Computed values

crystal & space group & system & method & remark & result & measured \\
\hline
Mo2O6W & P3m1 & - & LDA & - & calculated direct band gap 1.235 eV & - \\
Co4FePt3 & I4/mmm & - & PET-OMat-S (machine-learned potential) & - & lowest zone-centre optic mode frequency (negative when imaginary) 39.47 cm^-1 & - \\
gamma-gallium selenide & R3m & -1.5% isotropic strain within the (0001) plane & PET-OMat-S+D3(BJ) (machine-learned potential) & - & average volume per atom 23.9 Å3/atom & unstrained GaSe (P63/mmc): volume = 24.13 Å³/atom (diffraction) \\
WReSe4 & P21/m & - & MACE-MPA-0 (machine-learned potential) & doubtful: it includes the strain energy of another functional's geometry & formation energy per atom -0.38 eV/atom & - \\